With GGA-PBEsol, we obtain for Ta₅Mo (No. 65) a cell volume per atom of 17.2 Å3/atom.
With AM05, we obtain for B19 MoRh ([010] axis strained uniaxially by +2.4%) a cell volume per atom of 14.4 Å3/atom.
With DFT-LDA, we obtain for Hf3TiSe5Te3 (P3m1) (at 2 GPa) a cell volume per atom of 22.8 Å3/atom.
Calculations on PdCu₄In (No. 65) with GGA-PBEsol yield a cell volume per atom of 13.4 Å3/atom.
Calculations on Cu3SbTe3S (R3m) with r²SCAN yield a cell volume per atom of 25.7 Å3/atom.
With OFR2, we obtain for MnP-type zirconium monotelluride (No. 62) a cell volume per atom of 24.1 Å3/atom. As measured, it has a volume of 24.20 Å³/atom (293 K, diffraction).
With r²SCAN, we obtain for SnC (tin carbide) (No. 136) a cell volume per atom of 16.8 Å3/atom.
With GGA-PBEsol, we obtain for In₄AlN₅ (No. 160) a cell volume per atom of 14.5 Å3/atom.
With r²SCAN, we obtain for Na₂CdPbO₄ (No. 121) a cell volume per atom of 16.5 Å3/atom.
With GGA-PBEsol, we obtain for stannite copper cadmium tin selenide a cell volume per atom of 24.0 Å3/atom. When it is measured, the volume is 24.26 Å³/atom (diffraction).
With TM, we obtain for Sr₄Bi₂O (No. 107) a cell volume per atom of 31.2 Å3/atom.
With vdW-DF3-opt2, we obtain for La₂CdCuSi₂ (No. 187) a cell volume per atom of 22.9 Å3/atom.
With vdW-DF3-opt2, we obtain for CdZn₂O₃ (No. 44) a cell volume per atom of 13.3 Å3/atom.
With CHGNet 0.3.0 (machine-learned potential), we obtain for PdCu₂ (No. 139) a cell volume per atom of 13.1 Å3/atom.
Calculations on In3Ga2Sb3Te3 (Pmm2) with r²SCAN yield a cell volume per atom of 34.3 Å3/atom.
Calculations on NiAu₈ (No. 139) with HSE03 yield a cell volume per atom of 16.8 Å3/atom.
With rSCAN, we obtain for SrCaAuP (No. 216) a cell volume per atom of 24.6 Å3/atom.
With r²SCAN, we obtain for YVO₄ (yttrium orthovanadate) (No. 141) a cell volume per atom of 13.3 Å3/atom. As measured, YVO4 (I41/amd) has a volume of 13.28 Å³/atom (diffraction).
With r²SCAN, we obtain for TiP-type molybdenum monocarbide a cell volume per atom of 10.4 Å3/atom.
With GGA-PBEsol, we obtain for BeSO4 (I-4) a cell volume per atom of 11.8 Å3/atom. When it is measured, the volume is 11.59 Å³/atom (diffraction).
With GGA-PBEsol, we obtain for Al5As2P3 (R3m) (+1.5% biaxial strain in the (0001) plane) a cell volume per atom of 21.9 Å3/atom.
With GGA-PBEsol, we obtain for GaSiO₃ (No. 162) a cell volume per atom of 11.6 Å3/atom.
Calculations on Co4NiPtGa6 (I4/mmm) (at 15 GPa) with HSE yield a cell volume per atom of 11.4 Å3/atom.
Calculations on Mg₂Hg₂S₂SeTe (No. 8) with GGA-PBEsol yield a cell volume per atom of 27.0 Å3/atom.
Calculations on MgY₃N (No. 221) with HSEsol yield a cell volume per atom of 22.7 Å3/atom.
Calculations on ScGaAl2N4 (Cm) with PET-OMAD-S (machine-learned potential) yield a cell volume per atom of 11.6 Å3/atom.
With r²SCAN, we obtain for Nb₂GaAl₃ (No. 166) a cell volume per atom of 15.6 Å3/atom.
With GGA-PBEsol, we obtain for Mg₃HgTe₄ (No. 215) (under 4 GPa) a cell volume per atom of 30.8 Å3/atom.
Calculations on Cu₂CdSiS₂Se₂ (No. 42) with HSE yield a cell volume per atom of 21.0 Å3/atom.
Calculations on MgS (magnesium sulfide) (No. 160) with HISS yield a cell volume per atom of 22.5 Å3/atom. In experiments on MgS (Fm-3m), the volume is 17.61 Å³/atom (diffraction).
Calculations on Sr₂SeTe (No. 160) with GGA-PBEsol yield a cell volume per atom of 33.0 Å3/atom.
Calculations on BaPdO₃ (No. 182) with SevenNet-0 (machine-learned potential) yield a cell volume per atom of 17.9 Å3/atom.